vdW-DF2 gives ordered Cd0.75Hg0.25S0.75Se0.25 (space group P4/mmm) a DOS within ~0.2 eV of EF of 0.188 states/eV per atom. PBEsol+DMFT predicts that Pt2Mo (space group Immm) (-2% (010) biaxial strain) has a theoretical VBM–CBM gap of 0.00 eV. PET-MAD-S 1.6 (machine-learned potential) gives NaCuS (space group P63/mmc) a wavenumber of the lowest-lying optical phonon at the Brillouin zone centre (negative if imaginary) of 68.56 cm⁻¹. PBEsol predicts that WNbTaHfC4 (space group Cm) (-0.5% uniaxial deformation along [001]) has a cell volume per atom of 11.0 Å³ per atom. optPBE-vdW gives PtHf3 (space group Pm-3n) a theoretical VBM–CBM gap of 0.00 eV. vdW-DF gives Ba2Cu4Sn2SeS5Te2 (space group P1) a theoretical VBM–CBM gap of 0.75 eV. optB86b-vdW predicts that Al2MnGe (space group Cmcm) (+3% (010) biaxial strain) has a theoretical VBM–CBM gap of 0.00 eV. Stillinger-Weber (force field) predicts that Cd5HgS3Se3 (space group P3m1) (remark: without LO-TO splitting) has a highest-frequency Γ mode without LO–TO splitting of 363 cm⁻¹. vdW-DF gives BaCuZnAl (space group R3m) a cell volume per atom of 25.0 Å³ per atom. r2SCAN gives MgBeSi2As4 (space group I-4) (-3% biaxial strain in the (001) plane, other dimensions held) a hole conductivity effective mass (directional harmonic mean) of 0.280 m₀, an E(ε) − E(0) of 21.26 meV per atom and an average in-plane normal stress (+ tensile, − compressive) of -5.682 GPa. PBEsol gives Ga2ZnTa (space group P4/mmm) (fixed TaZnAl2 cell) (remark: doubtful) a Fermi-surface average of vF of 6.066 10⁵ m/s. PBEsol+DMFT predicts that NbHfS3Te (space group P3m1) has a long-time d-shell moment in the paramagnet (maximum over sites) of 0.257 μB, a highest instantaneous on-site magnetic moment of the d electrons of 1.692 μB and a m*/m_band of 1.163. r2SCAN+rVV10 predicts that ordered FeIr2Ga0.5Al0.5 (space group P4/mmm) has a formation energy from the elements of -0.47 eV atom⁻¹. Hartree-Fock gives NbInP2O8 (space group C2/m) a median optical excitation energy of 16.27 eV. rVV10 predicts that C2F6Hg2O6S2 (space group P-1) (under 1.5 GPa pressure) (remark: doubtful) has an average electron effective mass of 6.00 m₀. mBEEF gives BeRbP (space group P63/mmc) a formation energy from the elements of -0.49 eV atom⁻¹. OFR2 gives ordered Sc0.25Ga0.25Al0.5N (space group C2/m) a theoretical VBM–CBM gap of 1.96 eV. r2SCAN gives Rh3Pu (space group Pm-3m) (remark: doubtful) a DOS within ~0.2 eV of EF of 2.516 states/eV per atom. LDA predicts that Al2NbV3N2 (space group P3m1) has a DOS within ~0.2 eV of EF of 0.590 states/eV per atom. r2SCAN gives SbGaSe2Te (space group R3m) (remark: doubtful: the average over energy may be far from the value at the Fermi level itself, and can even change the other way) a DOS within ~0.2 eV of EF of 0.250 states/eV per atom. PBEsol gives Cu4PdAg3Hf4 (space group Pmm2) a DOS within ~0.4 eV of EF of 0.440 states/eV per atom and a relative energy vs. I4mm ordering of -1.784 meV per atom. LDA gives MnPt4Li3 (space group Pmmm) a DOS within ~0.2 eV of EF of 0.517 states/eV per atom, a spin polarization near EF of 12.78 % and a max. atomic spin moment ms of 3.535 μB. PET-OMAD-S (machine-learned potential) gives Bi2SnZn (space group I-42d) (remark: without LO-TO splitting) a highest-frequency Γ mode without LO–TO splitting of 174 cm⁻¹. HSE06 gives Pt5ZnSi (space group P4/mmm) (remark: without LO-TO splitting) a highest-frequency Γ mode without LO–TO splitting of 379 cm⁻¹. r2SCAN+D3(BJ) gives CH4N2Se (space group P4/nmm) (under 1 GPa pressure) a hole conductivity effective mass (directional harmonic mean) of 1.667 m₀. r2SCAN predicts that ordered Hf0.5Ti0.5SeTe (space group P3m1) (under 1.5 GPa pressure) has a theoretical VBM–CBM gap of 0.00 eV. HSE06 gives AlB2-type CrB2 (space group P6/mmm) (-1% biaxial strain in the (0001) plane) a DOS within ~0.2 eV of EF of 0.170 states/eV per atom, a spin polarization near EF of 12.88 % and a max. atomic spin moment ms of 2.427 μB. In experiments on CrB2 (P6/mmm), the ordered moment is 0.5 μB (for Cr, in a cycloidal order, by neutron scattering, on a very thin sample). LDA gives Co2In (space group P63/mmc) a DOS within ~0.2 eV of EF of 2.048 states/eV per atom, a spin polarization near EF of -70.32 % and a max. atomic spin moment ms of 1.489 μB. r2SCAN+D3(BJ) gives Te2Se (space group R3m) (+2.4% (0001) biaxial strain) an E(ε) − E(0) of 8.000 meV per atom and an average in-plane normal stress (+ tensile, − compressive) of 1.687 GPa. HSE06 gives AgLiC2 (space group P-6m2) (+1.5% (0001) biaxial strain) a theoretical smallest valence-to-conduction band gap at the same k-point of 3.483 eV, a hole conductivity effective mass (directional harmonic mean) of 1.290 m₀, an E(ε) − E(0) of 0.956 meV per atom and an average in-plane normal stress (+ tensile, − compressive) of 0.739 GPa. PET-OMat-S (machine-learned potential) predicts that Ga3CuZr2 (space group R-3m) has a formation energy from the elements of -0.50 eV atom⁻¹. r2SCAN gives BiLuC3N6 (space group R3) a cell volume per atom of 16.3 Å³ per atom.